DFT results

| Formula | Space group | Functional | Atomic volume [A^3/atom] | measured |
|---|---|---|---|---|
| Au3Cu3Ga | No. 176 | DFT (PBEsol) | 14.6 | - |
| CaCu2SiSe3Te | No. 8 | hybrid DFT (HSE06) | 24.7 | - |
| SrTiNiAs2 | I-4m2 | SCAN+rVV10 | 19.9 | - |
| YbAuSb | No. 186 | SevenNet-l3i5 (machine-learned potential) | 24.5 | volume = 22.87 Å³/atom (diffraction) |
| Fr3OI | No. 194 | DFT (r2SCAN) | 43.6 | - |
| La2PdIn2 | No. 12 | rev-vdW-DF2 | 29.0 | - |
| CsInBr3 | No. 148 | MACE-MPA-0 (machine-learned potential) | 40.2 | - |
| Mo2CoNi | No. 139 | DFT (PBEsol) | 12.6 | - |
| LaCuO3 | Pbcm | r²SCAN+D3(BJ) | 13.7 | LaCuO3 (P4/mmm): volume = 11.59 Å³/atom (diffraction) |
| LaNiPt3Ga6 | No. 187 | DFT (r2SCAN) | 16.6 | - |
| CaSn4O9 | No. 5 | MACE-MPA-0 (machine-learned potential) | 15.4 | - |
| Hf5ZrO2 | No. 5 | DFT (r2SCAN) | 17.2 | - |
| HfGeO4 | No. 141 | MACE-MPA-0 (machine-learned potential) | 11.9 | HfGeO4 (I41/a): volume = 10.34 Å³/atom (diffraction) |
| Bi2YInO6 | No. 7 | MACE-MPA-0 (machine-learned potential) | 15.2 | - |
| CuPd5AuSn | No. 38 | PET-MAD-S 1.6 (machine-learned potential) | 15.6 | - |
| Ga4As3Bi | No. 215 | PBEsol+D3 | 24.6 | - |
| CoPdSi4 | No. 166 | MACE-MPA-0 (machine-learned potential) | 14.5 | - |
| BaI2O6 | C2/c | DFT (r2SCAN) | 18.7 | - |
| Cs2Au2I5Br | No. 42 | PET-MAD-S 1.6 (machine-learned potential) | 40.4 | - |
| KRh2As2 | No. 139 | DFT (PBEsol) | 20.8 | - |
| La5FeAg2 | No. 55 | DFT (PBEsol) | 28.2 | - |
| Co2Pt2Ni3 | C2/m | DFT (PBEsol) | 12.1 | - |
| Ti3Pd2PtIn3 | No. 189 | DFT (r2SCAN) | 17.6 | - |
| InAlSe3 | No. 160 | r²SCAN+D3(BJ) | 25.3 | - |